First-principles data

- PtPdSi2 (P21/m), -1% biaxial strain in the (010) plane: PBEsol lowest q = 0 optical phonon frequency ν_opt (minus sign if imaginary) 63.48 cm^-1
- ordered Hg0.5Zn0.5S (No. 156): revPBE lowest q = 0 optical phonon frequency ν_opt (minus sign if imaginary) 43.07 cm^-1
- RuPt2NiSi4 (No. 6): MACE-MPA-0 (machine-learned potential) lowest q = 0 optical phonon frequency ν_opt (minus sign if imaginary) 71.49 cm^-1
- fluorite-type strontium chloride (No. 225): PBEsol lowest q = 0 optical phonon frequency ν_opt (minus sign if imaginary) 140.6 cm^-1, mean high-frequency relative permittivity 3.015; vs experiment: electronic permittivity 2.7 (fluorite, 80 K)
- SrSn2As2 (No. 166), under biaxial strain of +1.6% in the (0001) plane: revPBE+D3(BJ) lowest q = 0 optical phonon frequency ν_opt (minus sign if imaginary) 69.42 cm^-1
- RuO2 (P42/mnm): GFN1-xTB (tight binding) lowest q = 0 optical phonon frequency ν_opt (minus sign if imaginary) 155.9 cm^-1
- GeSi2 (Imma), at 3 GPa: LDA lowest q = 0 optical phonon frequency ν_opt (minus sign if imaginary) 102.0 cm^-1
- ordered Cd0.5Hg0.5Se (No. 115), under biaxial strain of +1% in the (001) plane: WC lowest q = 0 optical phonon frequency ν_opt (minus sign if imaginary) 25.89 cm^-1
- Re3Fe3Pt2 (No. 38): PET-OMat-S (machine-learned potential) lowest q = 0 optical phonon frequency ν_opt (minus sign if imaginary) 90.34 cm^-1
- RbAgI2 (No. 164), at p = 1 GPa: WC lowest q = 0 optical phonon frequency ν_opt (minus sign if imaginary) 61.37 cm^-1
- AuIn (P4/mmm), +3% uniaxial strain along [001]: PBEsol lowest q = 0 optical phonon frequency ν_opt (minus sign if imaginary) 62.91 cm^-1
- ordered Si0.375Ge0.625 (No. 25), under biaxial strain of -1.5% in the (100) plane: r2SCAN lowest q = 0 optical phonon frequency ν_opt (minus sign if imaginary) 91.77 cm^-1
- germanium monoselenide, sheet, -3% in-plane biaxial strain: PBE lowest q = 0 optical phonon frequency ν_opt (minus sign if imaginary) 72.84 cm^-1
- 2H-chromium diselenide, under biaxial strain of -1% in the (0001) plane: r2SCAN+rVV10 lowest q = 0 optical phonon frequency ν_opt (minus sign if imaginary) 25.21 cm^-1
- In6AlP5As2 (No. 107): PET-OMAD-S (machine-learned potential) lowest q = 0 optical phonon frequency ν_opt (minus sign if imaginary) 23.61 cm^-1
- HgSe2 (Pa-3): MACE-MPA-0 (machine-learned potential) lowest q = 0 optical phonon frequency ν_opt (minus sign if imaginary) 10.69 cm^-1
- sodium peroxide (No. 131): PET-OMAD-S (machine-learned potential) lowest q = 0 optical phonon frequency ν_opt (minus sign if imaginary) -756.7 cm^-1
- wurtzite SiGe (P63mc): PET-OMat-S (machine-learned potential) lowest q = 0 optical phonon frequency ν_opt (minus sign if imaginary) 73.83 cm^-1
- WO3 (P4/nmm), +0.8% biaxial strain in the (001) plane: LDA lowest q = 0 optical phonon frequency ν_opt (minus sign if imaginary) -195.0 cm^-1
- AgHF2 (R-3m): PBEsol lowest q = 0 optical phonon frequency ν_opt (minus sign if imaginary) 106.9 cm^-1, mean high-frequency relative permittivity 2.478
- TaMoSe4, sheet, uniaxial strain of +1.5% in the sheet plane, transverse to the shortest primitive vector: PET-MAD-S 1.6 (machine-learned potential) lowest q = 0 optical phonon frequency ν_opt (minus sign if imaginary) 90.70 cm^-1
- Ta2PSbS2 (Cm): PET-OMAD-S (machine-learned potential) lowest q = 0 optical phonon frequency ν_opt (minus sign if imaginary) 68.68 cm^-1
- LiCaHSnO4 (P21): MACE-MPA-0+D3(BJ) (machine-learned potential) lowest q = 0 optical phonon frequency ν_opt (minus sign if imaginary) 97.70 cm^-1
- Pt3NiAl4 (No. 146): PBEsol lowest q = 0 optical phonon frequency ν_opt (minus sign if imaginary) 99.17 cm^-1
- iridium monosilicide (No. 198), +1% uniaxial strain parallel to [001]: PBEsol lowest q = 0 optical phonon frequency ν_opt (minus sign if imaginary) 113.0 cm^-1
- SrCdF4 (P4/mmm), on the lattice of SrPbF4: PBEsol lowest q = 0 optical phonon frequency ν_opt (minus sign if imaginary) -37.97 cm^-1, mean high-frequency relative permittivity 2.537, long-wavelength refractive index n_∞ averaged over polarisation directions 1.593, optical anisotropy Δn (n_e − n_o) -0.013
- Hf2TiS3Se3, sheet, +2% in-plane biaxial strain: PET-OMat-S+D3(BJ) (machine-learned potential) lowest q = 0 optical phonon frequency ν_opt (minus sign if imaginary) 52.83 cm^-1
- fluorite hafnia: PBEsol lowest q = 0 optical phonon frequency ν_opt (minus sign if imaginary) 236.4 cm^-1, mean high-frequency relative permittivity 5.380, long-wavelength refractive index n_∞ averaged over polarisation directions 2.319, optical anisotropy Δn (n_e − n_o) 0.000; vs experiment: HfO2 (phase not stated): electronic permittivity 4 (from refractive index squared), refractive index 1.95 (infrared)
- anti-Ruddlesden-Popper Na4OI2: SevenNet-l3i5 (machine-learned potential) lowest q = 0 optical phonon frequency ν_opt (minus sign if imaginary) 52.36 cm^-1
- antifluorite magnesium stannide (No. 225), under +4.5% shear between [001] and [110]: optB88-vdW (remark: doubtful: differences from other cells or methods may come from unequal k-meshes, smearings or other settings) lowest q = 0 optical phonon frequency ν_opt (minus sign if imaginary) 173.1 cm^-1
- Pt2PdNiGe4 (No. 6): PET-OMat-S (machine-learned potential) lowest q = 0 optical phonon frequency ν_opt (minus sign if imaginary) 60.15 cm^-1
- Ba2H3NO6 (No. 189), under biaxial strain of +2.4% in the (0001) plane: PBEsol lowest q = 0 optical phonon frequency ν_opt (minus sign if imaginary) -41.66 cm^-1, mean high-frequency relative permittivity 2.921, long-wavelength refractive index n_∞ averaged over polarisation directions 1.709, optical anisotropy Δn (n_e − n_o) -0.053; vs experiment: unstrained Ba2H3NO6 (P-62m): size of the birefringence 0.08 (at 589.6 nm, retardation in a polarizing microscope)